Simulation summary

TlCuO [I4/m] was studied in strained cells' stresses (r2SCAN+U), where its longitudinal elastic stiffness given to AMSET equals 35 GPa. Within r²SCAN, the (010) surface of Ba9Pb16Zr6Ti2O25Se2S14 [Fmm2] is found to have an ionization energy of 4.17 eV. Within r²SCAN, the (10-12) surface of KTaO2F [P3121, no. 152] is found to have a surface energy of 0.67 J/m². Re3Ni [Pm-3m] was studied in PBEsol, where its volume equals 13.5 Å³/atom. CaTa3O6 [Immm] was studied in a learned potential, on a structure that the potential relaxed and DFT didn't, where its volume of the MLFF-optimized structure without DFT optimization equals 11.89 Å³/atom, its MLFF formation energy E_form of the MLFF-optimised structure without DFT re-optimisation equals -2.957 eV per atom and its ML-potential decomposition energy (negative if stable, structure relaxed by the potential and not by DFT) equals 20 meV/atom. Within r²SCAN, the (1 1 2) surface of MgGeP2 [P-4m2, no. 115] is found to have an ionization energy of 5.37 eV. Within HSE06, Ag6Nb7S13F [P63, no. 173] is found to have a calculated band gap E_g of 0.23 eV. InGa3S4 [P63/mmc] was studied in r2SCAN+rVV10, where its shear modulus equals 20 GPa and its E-modulus equals 50 GPa. Within r²SCAN, TaNb2O3 [P4/mmm] is found to have a formation energy per atom of -2.20 eV per atom. Within PBE0, AcZrNbO6 [P21/c, no. 14] is found to have a static dielectric constant of 35.9. Within HSE06, Ba2SrAg3Cu3Si3Te12 [P1, no. 1] (temperature: 300) is found to have a lattice thermal conductivity along the c axis at 300 K (BTE, HSE06) of 0.38 W/m·K. Within phonons alone in r2SCAN, at 300 K, MgSc2ZrN4 [P4/mmm] (spin-orbit: if heavy) is found to have a resistivity due to electron-phonon scattering at 300 K of 121.20 micro-ohm cm and an electron mean free path λ at 300 K (r2SCAN, with any SOC correction) of 7.2 nm. Within phonons at Γ and the response to a field (r2SCAN+rVV10), Ba3CaTe2S3 [P63/m, no. 176] (temperature: 600, bands: hse06, carriers: electrons, doping: 19) is found to have a relative permittivity ε_r (static, AMSET input) of 12.8 and an effective phonon energy for polar optical scattering of 24 meV. Within r²SCAN, Tl6Ti2O6S [C2/m, no. 12] is found to have a magnetic moment per atom of 0.00 μB per atom. TlGa3Al4I16 [P1] was studied in r²SCAN, where its volume equals 44.7 Å³/atom. VOF3 [R-3, no. 148] was studied in r²SCAN, where its bulk modulus K equals 9 GPa. Within a learned potential, in random cells that it relaxed and DFT didn't, Y9Sn4Se10 [Cmmm] (pair: Se Sn) is found to have a MLFF-predicted energy of ordering for MLFF-relaxed structures not relaxed in DFT of 238 meV/atom. Within r²SCAN, LiSr6Al6SbO18 [R-3, no. 148] is found to have a formation energy per atom of -3.04 eV per atom. Within r²SCAN, NiSi2 [Fm-3m] (spin-orbit: if heavy) is found to have a r2SCAN resistivity of a square wire of width 8 nm at 300 K, including any spin-orbit correction of 23.1 micro-ohm cm. Sr3Sn2O7 [Cmc21] (wavelength: 193, thickness: 2000, diameter: 80, bias: 5, gap: G0W0, bands: semilocal) was studied in AMSET (on r2SCAN's bands), where its electron drift mobility in the photodiode equals 52.5 cm2/V·s and its μ_p in the photodiode equals 1.4 cm2/V·s. Within r2SCAN+U, CsW6Sb2O24(NO2) [R3, no. 146] is found to have a bulk modulus K of 115 GPa. Within r2SCAN+U, NiPdO2 [Pmna, no. 53] is found to have a formation energy per atom of -0.85 eV per atom. Within AMSET without the carriers' screening of phonons (r2SCAN's bands fitted to HSE06's, with spin-orbit coupling), Ag2MgSnTe4 [I-4, no. 82] (temperature: 300, bands: hse06, carriers: holes, doping: 19) is found to have an AMSET-predicted Seebeck coefficient α at n_h = 10¹⁹ cm⁻³ and T = 300 K of 271 μV K⁻¹, an AMSET power factor S²σ at optimal hole doping at 300 K of 10.5 μW/(cm K²), a (S²σ)_max for hole doping along the highest-PF axis (AMSET, T = 300 K) of 10.7 μW/(cm K²), an AMSET peak σS² along the most favorable axis divided by σS² along the least favorable axis at equal p-type doping and 300 K of 1.1 and a peak p-type ZT at 300 K with an assumed lattice thermal conductivity of 0.24. Within HSE06, MnSiN2 [Pna21, no. 33] is found to have a calculated minimum direct band gap of 4.35 eV. Within r²SCAN, Zr7Fe22 [Fm-3m] is found to have a mass density of 7.47 g/cc, a decomposition energy (negative if stable) of 38 meV/atom, an E_coh of 5.03 eV per atom and an electronic density of states at the Fermi level N(E_F) of 0.51 per eV per atom. Li2IrF [P63/mmc, no. 194] was studied in r2SCAN+rVV10, where its difference between the maximum and minimum plasma frequencies equals 6.88 eV. HgGeF6 [P42/m] was studied in HISS, where its calculated electronic band gap at the HISS level equals 5.49 eV and its calculated E_g^dir − E_g (HISS) equals 0.13 eV. Within PBEsol, Zr2TaNb6Pb [Pmma, no. 51] is found to have a magnetic moment per atom of 0.00 μB per atom. γ-MgH2 [Pbcn, no. 60] was studied in HSE06, where its volume equals 9.9 Å³/atom. Measurements on MgH2 (P42/mnm) find a volume of 10.27 Å³/atom (diffraction). Within r²SCAN, ScGa2RhO6 [P21/m, no. 11] is found to have a bulk modulus K of 171 GPa. CsGe8H [P21/m, no. 11] was studied in r²SCAN, where its shear modulus equals 37 GPa and its E-modulus equals 90 GPa. Within r²SCAN, 2H-Ge0.5Si0.5 is found to have a bulk modulus K of 84 GPa.